DFT results

Cu8Ge3 (P21/m, No. 11); r2SCAN+rVV10; bulk modulus: 145 GPa
Tl8PbSnTe6 (I4/m, No. 87); r2SCAN+rVV10; bulk modulus: 33 GPa
Re3Co (P63/mmc, No. 194); r²SCAN; rigidity modulus: 178 GPa; Young's modulus (Y): 457 GPa
AlSiCN (P3m1, No. 156); HSE; computed E_gap: 4.41 eV
MnZr7Mo8O32 (P1, No. 1); HSE; mass density: 6.37 g cm⁻³
scandium oxide (Sc2O3) (R-3c, No. 167), (01-12)-oriented surface; r²SCAN (remark: with the H2O split); adsorption energy E_ads of H2O on a surface metal or metalloid cation: -1.40 eV; cation-site adsorption energy of H2O relative to that of NH3: -0.32 eV
SrSn3Se4 (R-3m, No. 166); r²SCAN; ε_∞ (r2SCAN): 14.69
Ti3MoRe2 (120) (Cmmm, No. 65); r²SCAN; workfunction: 3.81 eV
Gd3InO6 (R-3); r²SCAN; formation enthalpy: -3.25 eV/atom
spinel zinc gallate (100) (Fd-3m, No. 227); HSE06, as a correction to r2SCAN; E_vac − E_VBM (HSE06): 7.54 eV; HSE06 electron affinity: 3.14 eV
Y3CoO6 (R-3, No. 148); r²SCAN; cell volume per atom: 13.0 Å^3/atom
In2MoO6 (P321); r2SCAN+U+rVV10; bulk modulus: 167 GPa
In31ZrTe16S32 (110) (Cm, No. 8); r2SCAN+rVV10; surface energy per unit area: 0.50 J/m^2
Hf2ZrN2 (R-3m, No. 166); LDA; mass density: 11.72 g cm⁻³; signed distance to the hull of all other phases (positive above): 10 meV per atom; N(E_F): 0.35 per eV per atom
Li2Cd3O4 (R-3m, No. 166); r²SCAN; bulk modulus: 128 GPa
Ba2Nd2Fe4O11 (Cmmm, No. 65); r2SCAN+U (remark: 4f moments left out); magnetic moment: 0.00 Bohr magnetons per atom
Y2Mo2C3 (C2/m, No. 12); r²SCAN; bulk modulus: 165 GPa
rocksalt vanadium nitride (Fm-3m, No. 225), no spin; r²SCAN; mass density: 6.26 g cm⁻³; cohesive energy (E_coh): 5.88 eV/atom; N(E_F): 0.828 per eV per atom; vs expt.: VN (B1 rock-salt, Fm-3m): density 6.102 g/cm³ (calculated from X-ray lattice constant); VN (cubic, Fm-3m): cohesive energy 6.24 eV per atom (atomization enthalpy at 298 K, thermochemical cycle)
MgCdGe2P4 (I-4, No. 82); r²SCAN; mass density: 3.79 g cm⁻³; signed distance to the hull of all other phases (positive above): 0 meV per atom; cohesive energy (E_coh): 3.30 eV/atom
wakefieldite (yttrium orthovanadate); r2SCAN+rVV10; cell volume per atom: 13.2 Å^3/atom; vs expt.: volume 13.28 Å³/atom (diffraction)
Nd5Ni2Sb (112) (I4/mcm, No. 140), no spin; r²SCAN; workfunction: 2.67 eV
Ni5SiP (P63cm, No. 185); r²SCAN; mass density: 7.80 g cm⁻³; signed distance to the hull of all other phases (positive above): 35 meV per atom; cohesive energy (E_coh): 4.94 eV/atom; N(E_F): 0.58 per eV per atom
Tc3NiP4 (Pm, No. 6); r²SCAN; rigidity modulus: 123 GPa; Young's modulus (Y): 309 GPa
La2RhGe3 (P6/mmm, No. 191); r²SCAN; magnetic moment: 0.00 Bohr magnetons per atom
bismuth titanate (Bi4Ti3O12) (Cc, No. 9); HSE; computed E_g^dir: 3.92 eV; computed energy gap including spin-orbit interaction: 3.34 eV; mass density: 7.92 g cm⁻³; signed distance to the hull of all other phases (positive above): 4 meV per atom; vs expt.: Bi4Ti3O12 (phase not stated): band gap 3.1 eV, density 7.85 g/cm³ (298 K, orthorhombic crystals)
Na3BN2 (P21/c, No. 14); GW (G₀W₀@r2SCAN); computed E_gap: 4.03 eV
TlScS2 (P63/mmc, No. 194); r²SCAN (remark: no self-trapped carrier was found); self-trapping energy E_ST of a hole: 0.00 eV
tetragonal tungsten trioxide (P4/nmm, No. 129); r²SCAN; mass density: 6.90 g cm⁻³; signed distance to the hull of all other phases (positive above): 10 meV per atom; cohesive energy (E_coh): 6.43 eV/atom; vs expt.: WO3 (P21/c): density 7.16 g/cm³, cohesive energy 2439.8 kJ/mol (atomisation enthalpy at 298 K)
BaRuP (001) (P4/nmm, No. 129); r²SCAN; r²SCAN adsorption energy of H2O: -0.70 eV; r²SCAN adsorption energy of NH3: -0.54 eV; E_ads(H2O) − E_ads(NH3) (r2SCAN): -0.153 eV
HgZnS2 (R3m, No. 160); HSE06+D3; magnetic moment: 0.00 Bohr magnetons per atom
Zr2TiSnO8 (011) (P2, No. 3); r²SCAN; surface energy per unit area: 1.46 J/m^2
ScMoO4 (P-1, No. 2); HSE; computed E_g^dir: 1.91 eV